Calculated properties

At the r²SCAN+D4 level, a neutral missing Cd atom (site 2 of 2) in ordered Mg0.2Cd0.4Hg0.4S [#44] (30-atom cell) (remark: doubtful: the moment doesn't fit the electron count, so bands are partly filled on this k-mesh) shows a computed widest gap near the Fermi level of 1.067 eV and a computed gap between filled and empty levels of 0.000 eV.
According to DD-RSH-CAM, Hf2ZrTiO8 [C2/m] has a computed widest gap near the Fermi level of 5.255 eV and a computed gap between filled and empty levels of 5.255 eV.
At the DD-r²SCANH level, Li substituting for Ag in AgAlS2 [P3m1] (1 in 9) shows a computed widest gap near the Fermi level of 3.349 eV and a computed gap between filled and empty levels of 3.349 eV. In experiments on undoped AgAlS2 (chalcopyrite, I-42d), the band gap is 3.13 eV.
At the r²SCAN level, a neutral missing Ti atom in MgHfTi2O7 [#5] (33-atom cell) (remark: doubtful) shows a computed widest gap near the Fermi level of 1.833 eV.
According to MS-B86bl, ZnBiInS4 [Imma] has a computed widest gap near the Fermi level of 0.757 eV and a computed gap between filled and empty levels of 0.757 eV.
At the PBE0 level, In3Ga2AlAs6 [Pm] shows a computed widest gap near the Fermi level of 1.356 eV and a computed gap between filled and empty levels of 1.356 eV.
According to HSE06, Hg2Sb2O7 (mercury pyroantimonate) [#227] has a computed widest gap near the Fermi level of 1.482 eV and a computed gap between filled and empty levels of 1.482 eV.
At the revM11 level, Cu substituting for P (site 1 of 2) in orthorhombic cadmium diphosphide (1 in 16) shows a computed widest gap near the Fermi level of 5.789 eV and a computed gap between filled and empty levels of 5.789 eV. When undoped CdP2 (phase not stated) is measured, the band gap is 2.02 eV.
At the HSE06 level, Ge substituting for V in scheelite-type LuVO4 [I41/a] (1 in 4) (remark: doubtful: a hybrid seldom loses a moment, so this one has probably kept a false state from its start) shows a computed widest gap near the Fermi level of 3.917 eV, a computed gap between filled and empty levels of 0.000 eV, a net spin moment of the cell of 0.000 μB and a largest spin moment on one atom of 0.000 μB. In experiments on undoped LuVO4 (I41/amd), the band gap is 3.76 eV (optical absorption).
According to PBE0, Cd3ZnTe4 [Pm] has a computed widest gap near the Fermi level of 2.206 eV and a computed gap between filled and empty levels of 2.206 eV.
According to PBEsol, La substituting for Sr in SrMgH4 [#36] (1 in 8) has a computed widest gap near the Fermi level of 2.016 eV and a computed gap between filled and empty levels of 0.000 eV.
According to evGW0@r²SCAN, Sc3PdAg3O8 [C2/m] has a computed widest gap near the Fermi level of 2.822 eV and a computed gap between filled and empty levels of 2.822 eV.
At the TASK level, a neutral O vacancy (site 1 of 3) in PdTe2O5 [C2/c] (32-atom cell) shows a computed widest gap near the Fermi level of 1.325 eV and a computed gap between filled and empty levels of 1.325 eV.
According to HSE06, Sc3GaAl2N6 [#6] has a computed widest gap near the Fermi level of 2.082 eV and a computed gap between filled and empty levels of 2.082 eV.
At the HSE06 level, Sb substituting for Se in Pb3S2Se [#15] (1 in 6) shows a computed widest gap near the Fermi level of 0.447 eV and a computed gap between filled and empty levels of 0.000 eV.
According to revPBE0, In substituting for Si in andalusite (Al2SiO5) (1 in 4) (remark: doubtful) has a computed widest gap near the Fermi level of 3.746 eV. As measured, undoped Al2SiO5 (andalusite, Pnnm) has a band gap of 9.2 eV (300 K, normal-incidence specular reflectance).